DFT results

MoWSe2S2 [P-6m2] (SL with (m, n) = (2, 2)) was studied in PBE+D3(BJ), where its volume equals 18.5 Å³/atom.
CdZnSSe [R3m] was studied in r²SCAN+D4, where its volume equals 23.8 Å³/atom.
Within PBEsol, Al2AsP [P3m1] (SL with (m, n) = (2, 2)) is found to have a volume of 21.7 Å³/atom.
MoCrN2 [P6_3/mmc] was studied in r2SCAN, where its density of states within about 0.4 eV of the Fermi level equals 0.622 states/eV per atom.
CrMnN2F2 [Cmmm] (SL with (m, n) = (1, 1)) was studied in HSE06, where its largest spin moment on one atom equals 3.659 μB.
GaCuCoAs [Pmn2_1] was studied in SevenNet-l3i5 (machine-learned potential) (remark: doubtful: it relaxed to a cell whose proportions differ from the given one's by over 8%), where its formation energy equals -0.12 eV/atom.
Within EAM (force field), Co2WMoTa4 [P4/mmm] (SL with (m, n) = (1, 1)) is found to have a volume of 15.9 Å³/atom.
Within PBE+D3(BJ), a 2D form of Bi2Te3 (bilayer, 0° twist, Te over deeper-lying Te) is found to have a binding energy of the two layers of 0.448 J/m².
Within PBE+D3(BJ), a 2D form of InSe (bilayer, 0° twist, Se at the hollow site) is found to have a binding energy of the two layers of 0.296 J/m².
Within PBE+D3(BJ), LaGe2 [P6/mmm] (remark: doubtful: it includes the strain energy of another functional's geometry) is found to have a formation energy of -0.70 eV/atom.
Within PBEsol, SiGeO4 [F-43m] is found to have an electron effective mass of 0.49 m_e.
A 2D form of TiSSe (180°-twisted bilayer, S-on-Ti stacking) was studied in PBE+D3(BJ) (remark: doubtful), where its work function equals 5.41 eV.
Within PBE, LuYO3 [P3m1] (SL with (m, n) = (1, 1)) is found to have a volume of 13.2 Å³/atom.
Zn2SSe [P3m1] was studied in r2SCAN, where its volume equals 21.1 Å³/atom.
Within PBE+D3(BJ), a 2D form of Sb2SSeTe (bilayer, parallel stacking, Te over S) (remark: doubtful) is found to have an electron affinity of 5.63 eV.
Within PBE+D2, PdAgCo2 [P-6m2] (SL with (m, n) = (1, 1)) is found to have a density of states within about 0.4 eV of the Fermi level of 1.084 states/eV per atom, a spin polarisation near the Fermi level of -72.94 % and a largest spin moment on one atom of 1.862 μB.
Within PBEsol, Ga2Al2N2PAs [Pm] (SL with (m, n) = (1, 1)) is found to have a density of states within about 0.4 eV of the Fermi level of 0.109 states/eV per atom.
SnTiSi2Ge4 [P-42m] (SL with (m, n) = (1, 1)) was studied in PBE, where its computed band gap equals 0.00 eV.
Mo4WTa [Cmmm] (SL with (m, n) = (1, 1)) was studied in r2SCAN, where its formation energy equals -0.05 eV/atom.
Within EAM (force field), TaMoW6 [R-3m] (1 + 1 superlattice) is found to have a bulk modulus of 287 GPa.
Within PBEsol, cubic perovskite TiBaO3 is found to have a volume of 12.5 Å³/atom. Experiment gives TiBaO3 (Pm-3m) a volume of 13.14 Å³/atom (298 K, diffraction).
ZnMgTe2 [P3m1] was studied in PET-OMAD-S (machine-learned potential), where its formation energy equals -0.59 eV/atom.
A sheet of Cd2AsI (two layers, turned 180°, I over a hollow) was studied in PBE+D3(BJ) (remark: doubtful), where its ionization potential equals 4.18 eV.
AlCuCoAs [Pmn2_1] was studied in r2SCAN, where its computed band gap equals 0.00 eV.
tetragonal WSi2 [I4/mmm] was studied in PBE, where its volume equals 13.7 Å³/atom. Measurements on it find a volume of 13.48 Å³/atom (diffraction).
Within r²SCAN+rVV10, a 2D form of WS2 (bilayer, one layer rotated by 180°, S directly above S) is found to have an electron affinity of 3.92 eV.
Within rigid-ion Morse (force field), MgGeO3 [Cm] is found to have a volume of 10.9 Å³/atom. When MgGeO3 (C2/c) is measured, the volume is 10.88 Å³/atom (293 K, diffraction).
Within HSE06@PBE, WMoSe2Te2 [P3m1] is found to have a computed band gap of 1.10 eV.
Within PBE, ScGdO3 [P3m1] (SL with (m, n) = (3, 3)) is found to have a formation energy of -3.36 eV/atom.
anatase-type ZrO2 was studied in PBE, where its volume equals 14.6 Å³/atom. Experiment gives ZrO2 (P21/c) a volume of 11.88 Å³/atom (diffraction).
AlGaIn2Sb4 [P-4m2] was studied in r2SCAN, where its volume equals 32.1 Å³/atom.
Within r2SCAN, AlAg [Pbcm] (2 + 2 superlattice) is found to have a volume of 16.3 Å³/atom. When AlAg (R-3m) is measured, the volume is 17.18 Å³/atom (diffraction).